Computed values

fcc Au by MACE-MPA-0 (machine-learned potential) => shear modulus (VRH average) 19.48 GPa, modulus of elasticity (Hill average) 55.76 GPa, elastic stiffness constant C11 151.0 GPa, elastic stiffness constant C12 127.2 GPa, elastic stiffness constant C44 27.16 GPa, VRH Poisson's ratio 0.431; vs experimental value: shear modulus 28.2 GPa (polycrystal), Young's modulus 80 GPa, C11 186 GPa (fcc), C12 157 GPa (fcc, single crystal, 298 K), C44 42 GPa (cubic, single crystal, 296.5 K), Poisson's ratio 0.42 (hard drawn)
YPb3 [Pm-3m] by GGA-PBEsol => V/N 27.6 Å^3/atom; vs experimental value: volume 27.89 Å³/atom (diffraction)
GeSe, 2D sheet, uniaxial Δa/a0 = +1.6%, with a the shortest lattice vector by GGA-PBEsol => electron affinity χ 3.54 eV
ordered GaP0.5As0.5 [P3m1, No. 156], at the lattice parameters of In2PAs by LDA (remark: doubtful) => elastic stiffness constant C44 31.20 GPa, VRH Poisson's ratio -0.006, vL (polycrystal) 4.176 km/s, vt (polycrystal) 2.962 km/s, θD from the mean sound velocity 321.7 K
Zr3N2O3 [Cmcm, No. 63], [001] axis strained uniaxially by -0.5% by GGA-PBEsol => energy difference ΔE with respect to the unstrained lattice 0.304 meV/atom, applied uniaxial stress (σ > 0 for tension) -1.288 GPa
W8SiCN6 [Fmm2, No. 42], [100] axis strained uniaxially by -2% by GGA-PBEsol => V/N 10.7 Å^3/atom
TaWMo2Si8 [Pmmm, No. 47], (100) plane strained biaxially by +1.5% by r²SCAN => longest Si–neighbour distance in the first coordination sphere 2.710 Å, ε⊥ (normal to the (100) plane) -1.018 %
SiGe [Imm2], -1.5% biaxial strain in the (100) plane by GFN1-xTB (tight binding) (remark: doubtful: the gap is so narrow that the bands may be crossed or inverted) => theoretical minimum direct band gap 0.664 eV
HfTiSiGe [Pm, No. 6] by LDA => Hf-site bond length averaged over the 7 nearest neighbours 2.701 Å
MnCo7 [Cmm2, No. 35] by PET-OMat-S (machine-learned potential) => formation energy from the elements 0.03 eV per atom
fluorite-type Al2Cu, (111) plane strained biaxially by +1% by SCAN => density of states N(E) averaged over approximately EF ± 0.2 eV 0.270 states/eV per atom, mean carrier speed at the Fermi energy 11.84 10⁵ m/s
HoFe5Al7 [Imm2, No. 44] by GGA-PBE => unit-cell parameter a 5.009 Å, unit cell dimension b 8.644 Å, lattice constant c 8.634 Å